compound, space group, case, method, remark, result, measured
Pb2RuO4, No. 135, -, HSE06, -, calculated min. direct gap 1.95 eV, -
SiI4, No. 60, -, diffusion Monte Carlo on cohesion (with LDA's fixed nodes), -, DMC cohesive energy 2.47 eV per atom, SiI4 (Pa-3): cohesive energy 2.18 eV per atom (heats of formation)
V2FeAl, F-43m, -, r2SCAN, -, formation enthalpy -0.23 eV per atom, -
Mo2MnAlGe5, No. 5, "double counting: fixed, bands: pbesol, kelvin: 600", PBEsol+DMFT at 600 K with a fixed double counting, -, magnetic-ion contribution to the states at the poorer edge of the DMFT gap (0 if there is no gap or a wide band sets it) 0.00 %, -
Na4WSe4S, No. 129, -, r2SCAN, -, volume 27.2 Å3/atom, -
WCr2Be4B4, No. 139, treated as non-magnetic, r2SCAN, -, bulk elastic modulus 249 GPa, -
CaFe2O4, No. 4, -, r2SCAN+U, -, maximum on-site magnetic moment 3.69 μ_B; magnetic polarization J 0.00 T; E(lowest non-FM order) − E(FM) -266 meV per magnetic atom, "CaFe2O4 (Pnma): ordered moment 4 μB (for Fe, 4.2 K)"
CoPdSb2, No. 164, -, r2SCAN+rVV10, -, elastic shear modulus 54 GPa; Young's modulus 141 GPa, -
Ba2CuO2(BO3), No. 12, -, r2SCAN, -, density 4.87 g/cc; energy above the convex hull of competing phases 66 meV per atom; cohesive energy per atom 5.50 eV per atom, -
AlSi4C4N, No. 156, -, r2SCAN, -, bulk elastic modulus 223 GPa, -
double perovskite Ba2ZnUO6, -, -, HSE06, -, calculated min. direct gap 3.62 eV, -
CaFe4C3, No. 123, "double counting: fixed, bands: pbesol, kelvin: 600", PBEsol+DMFT at 600 K with a fixed double counting, -, magnetic-ion contribution to the states at the poorer edge of the DMFT gap (0 if there is no gap or a wide band sets it) 0.00 %, -
CuS2, No. 62, -, HSE06, -, calculated bandgap 0.00 eV, "CuS2 (Pa-3): band gap 0 eV (a metal, no gap)"
Pb3YbSn2S8, No. 1, -, r2SCAN+rVV10, -, calculated bandgap 0.12 eV, -
SrCuCrF6, P-1, -, r2SCAN+U, the magnetic order is undecided, maximum on-site magnetic moment 2.36 μ_B; magnetic polarization J 0.29 T; E(lowest non-FM order) − E(FM) 0.0 meV per magnetic atom, -
FeTi(BO3)2, No. 13, -, r2SCAN+U, -, density 3.94 g/cc; energy above the convex hull of competing phases 24 meV per atom, -
SrCO3, No. 190, -, a fit to the RPA's screening (on r2SCAN's bands), -, screening wavenumber 1.36 Å⁻¹, -
AlTaO4, No. 88, -, r2SCAN, -, elastic shear modulus 83 GPa; Young's modulus 225 GPa, -
ordered Ta0.25Nb0.75N, No. 187, -, "a learned potential, quasi-harmonic to first order, on a structure that the potential relaxed and DFT didn't", -, "direction-averaged linear CTE at 300 K (MLIP) 4.1 ×10⁻⁶ K⁻¹; mean linear thermal expansion coefficient from 300 to 1000 K predicted by a machine-learning potential 5.2 ×10⁻⁶ K⁻¹; thermodynamic Grüneisen parameter at 300 K computed with a machine-learned interatomic potential 1.48; α_V K_T (300 K, ML potential) 4.14 MPa/K; linear thermal expansion coefficient along the a axis at 300 K from a machine-learning potential 4.3 ×10⁻⁶ K⁻¹; b-axis CTE at 300 K (ML potential) 4.3 ×10⁻⁶ K⁻¹", -
MgAlSb, No. 148, -, r2SCAN+rVV10, -, density 3.56 g/cc; energy above the convex hull of competing phases 213 meV per atom; cohesive energy per atom 2.90 eV per atom; density of states at the Fermi energy 0.29 per eV per atom, -
ordered Hf0.5Zr0.5SnO3, No. 11, -, r2SCAN+rVV10, -, net magnetic moment μ 0.00 Bohr magnetons per atom, -
VPd2, C2/c, "double counting: fixed, bands: pbesol, kelvin: 600", PBEsol+DMFT at 600 K with a fixed double counting, -, magnetic-ion contribution to the states at the poorer edge of the DMFT gap (0 if there is no gap or a wide band sets it) 0.00 %, -
Ge12Si5, Fd-3m, no spin, r2SCAN, -, density 3.92 g/cc; cohesive energy per atom 4.05 eV per atom, -
Fe2MoO6, No. 160, -, r2SCAN, -, maximum on-site magnetic moment 3.67 μ_B; magnetic polarization J 0.00 T; E(lowest non-FM order) − E(FM) -280 meV per magnetic atom, -